Calculations on Ra2GeO4 (#55) with r2SCAN yield a volume of 18 Å³ per atom.
With r2SCAN+D4, we obtain for GeS2 (P-4c2) an interlayer slip barrier per unit area of 0.43 meV Å⁻² and a sliding energy barrier (higher value if there are two interlayer gaps) of 0.43 meV Å⁻².
With r2SCAN, we obtain for SrCu2GeSe2S2 (P3121) a heat of formation of -0.9 eV atom⁻¹.
Calculations on a (100)-oriented RuSeS surface (#198) with r2SCAN yield a γ_surf of 1.1 J m⁻².
With band alignment in G0W0 (on r2SCAN's bands), we obtain for a (010)-oriented Li3BiMg2O6 surface (#70) an E_vac − E_VBM at the G0W0 level of 7.58 eV and a G0W0 electron affinity of the most stable surface of 2.82 eV.
With HSE06, we obtain for Mg3MoO6 (R-3) a computed direct band gap of 3.94 eV and a bandgap calculated with spin–orbit coupling (SOC) of 3.81 eV.
With r2SCAN, we obtain for MgZr16HgC8Te6 (P-6) a volume of 18 Å³ per atom.
Calculations on Zn8Be4Sn5Si7N24 (#1) with r2SCAN yield a net spin moment of 0.0 μ_B/atom.
Calculations on SrY6TcSi8O28 (#1) with r2SCAN yield a volume of 13 Å³ per atom.
Calculations on Mn(H2PO3)(H2PO2) (#9) with r2SCAN+U+rVV10 yield a heat of formation of -1.5 eV atom⁻¹.
Calculations on CaPbFeAlO5 (#19) with r2SCAN+U yield a modulus of rigidity of 63 GPa and a Young's modulus (Y) of 159 GPa.
With r2SCAN, we obtain for Mn7Al17O32 (P-43m) a net spin moment of 0.1 μ_B/atom.
Calculations on KSr4P2I3 (Immm) with HSE06 yield a computed VBM–CBM gap of 2.4 eV.
With r2SCAN+rVV10, we obtain for a (10-15)-oriented W2TeSe3 surface (#187) (remark: may be polar) a γ_surf of 1.1 J m⁻².
Calculations on half-Heusler MnNiSb (F-43m) with r2SCAN yield a volume of 17 Å³ per atom. Experiment gives MnNiSb (F-43m) a volume of 17.35 Å³/atom (diffraction).
Calculations on N-Nb2O5 (C2/m) with HSE06 yield a computed direct band gap of 3.48 eV. Experimentally, Nb2O5 (orthorhombic T-phase, Pbam) has a band gap of 3.42 eV (powder, UV-vis spectroscopy).
With r2SCAN+rVV10, we obtain for MoSi7Se8S8 (#1) a density ρ of 3.22 g/cm³, a formation energy ΔEcp relative to the most competing phases of 103 meV per atom and an E_coh of 4.13 eV atom⁻¹.
With r2SCAN, we obtain for Sc2Hf3Ir3Cu2Sn2Sb3 (#44) a modulus of rigidity of 71 GPa and a Young's modulus (Y) of 181 GPa.
With LDA, we obtain for the (11-24) surface of MoBeB (P63/mmc) a γ_surf of 3.1 J m⁻².
With r2SCAN, we obtain for a (100)-oriented Zr2N surface (#141) a γ_surf of 1.8 J m⁻².
Calculations on Co4IrPt4 (#65) with r2SCAN yield a heat of formation of -0.1 eV atom⁻¹.
With r2SCAN+rVV10, we obtain for Sr3LaO4 (#123) a density ρ of 5.72 g/cm³, a formation energy ΔEcp relative to the most competing phases of 38 meV per atom, an E_coh of 5.71 eV atom⁻¹ and a density of states at the Fermi level of 0.17 per eV per atom.
With r2SCAN, we obtain for nickel aluminate (NiAl2O4) (#227) a heat of formation of -2.6 eV atom⁻¹. In the lab, it shows a formation enthalpy of -459.25 kcal/mol, or -2.845 eV/atom (298 K).
With r2SCANh, we obtain for Sr3Bi2Al2O3 (#190) a computed direct band gap of 2.10 eV, a bandgap calculated with spin–orbit coupling (SOC) of 1.63 eV, a density ρ of 5.22 g/cm³ and a formation energy ΔEcp relative to the most competing phases of 45 meV per atom.